DFT results

1. Cu: the Cu(111) surface with 2 Cu and 1 Si added, structure bce602: r²SCAN energy from the start -0.24 eV
2. CsF6Sb (space group No. 148): r²SCAN volume 18.1 Å³ per atom [experiment: volume 18.62 Å³/atom (diffraction)]
3. CoTe (space group No. 194): r²SCAN formation energy -0.04 eV per atom [experiment: formation enthalpy -37.6 kJ/mol, or -0.195 eV/atom (NiAs type, 298 K)]
4. NiAs-type BiRh: PBE volume 21.6 Å³ per atom [experiment: volume 20.55 Å³/atom (diffraction)]
5. ClMoS3 (space group No. 5): DD-r2SCANH with spin-orbit coupling theoretical band gap 1.35 eV
6. H6PtRb2 (space group No. 225): r²SCAN volume 17.1 Å³ per atom
7. GeMgNi (space group No. 62): r²SCAN formation energy -0.36 eV per atom
8. LiBa3Pd6Ag2 (space group R-3m), (0001) surface, another cut: r²SCAN surface energy 0.62 J/m²
9. AlRb3S3 (space group No. 12): the study of doping limits (r2SCAN, against HSE06's band edges) p-type doping limit above the valence-band top -0.03 eV, n-type doping limit below the conduction-band bottom 0.17 eV
10. SiO2: α-quartz with 1 N and 2 H added, and 1 O removed, structure 2ded11: PBEsol energy from the start -0.83 eV
11. H4K2Pt (space group No. 136): r²SCAN density 3.65 g/cm³, energy above competing phases -37 meV/atom, cohesive energy 2.88 eV/atom
12. CaCl4Cs2 (space group No. 139): r²SCAN volume 35.8 Å³ per atom
13. Ge: germanium with 2 O added and 1 Ge removed, in charge state −2, structure bb4e51: r²SCAN energy from the start -0.41 eV
14. NaPaIr2 (space group Fm-3m): r²SCAN density 14.35 g/cm³, energy above competing phases 365 meV/atom, cohesive energy 5.75 eV/atom, states at Fermi level 0.61 per eV per atom
15. F8PbTh (space group No. 2): r²SCAN theoretical band gap 3.45 eV
16. BaHfN2 (space group P4/nmm): r²SCAN volume 17.9 Å³ per atom
17. LiPt3P (space group P-62m), (10-11) surface: r²SCAN surface energy 1.30 J/m²
18. WSiB (space group Cmcm): r²SCAN density 11.25 g/cm³, cohesive energy 6.37 eV/atom, states at Fermi level 0.393 per eV per atom
19. Si: silicon with 1 C and 4 O added, structure 88f751: PBEsol energy from the start -3.77 eV
20. Cl7Hg2Pt (space group No. 2): r2SCAN+rVV10 theoretical band gap 1.29 eV
21. ScNiSi3 (space group Cmmm), (100) surface, no spin: r²SCAN surface energy 1.63 J/m²
22. CsLaSnH (space group Cmcm): r²SCAN density 4.99 g/cm³, cohesive energy 3.08 eV/atom, states at Fermi level 0.424 per eV per atom
23. CPRu2Sm (space group No. 63): r²SCAN volume 14.9 Å³ per atom
24. polycrystalline Cu containing 0.15% Nb (grain size 120 nm, Σ5(310) boundaries): PBE segregation energy in McLean's isotherm solute left in the grains 0.054 at%
25. GdPZr (space group No. 139): r²SCAN density 7.25 g/cm³, energy above competing phases 39 meV/atom, cohesive energy 5.54 eV/atom, states at Fermi level 0.48 per eV per atom
26. ZrN/2.3 nm HfO2/0.7 nm SiO2 gate stack (cap plane: 2 Al + 1 Zr, O-plane vacancies: 3, contact-plane vacancies: 4, 2nd plane: 2 O): LDA threshold voltage 0.388 V, channel charge 4.16 10¹²/cm², effective work function 4.60 eV, work of separation 6.72 J/m²
27. GaSe containing 10^17.2 Cd atoms/cm³, grown at 650 °C and anion richness 0.9 (0 = anion-poor, 1 = anion-rich): r2SCAN log10 of the holes per cm³ 16.89, acceptor level 0.124 eV, supersaturation -0.00138 eV
28. SiGeO4-LAU at T = 226 K and p = 3 bar: PBE-D3(BJ) energy above the quartz form 17.8 kJ/mol per T
29. CeFe2Si2 (space group No. 139): r²SCAN density 6.22 g/cm³, cohesive energy 5.04 eV/atom, states at Fermi level 0.53 per eV per atom
30. I2Li4Te (space group No. 166): r²SCAN electronic permittivity 3.56
31. YF3 (space group P63/mmc): r²SCAN volume 11.5 Å³ per atom [experiment: YF3 (Pnma): volume 11.96 Å³/atom (diffraction)]
32. BiCa5Pt2 (space group No. 140): PBE formation energy -0.84 eV per atom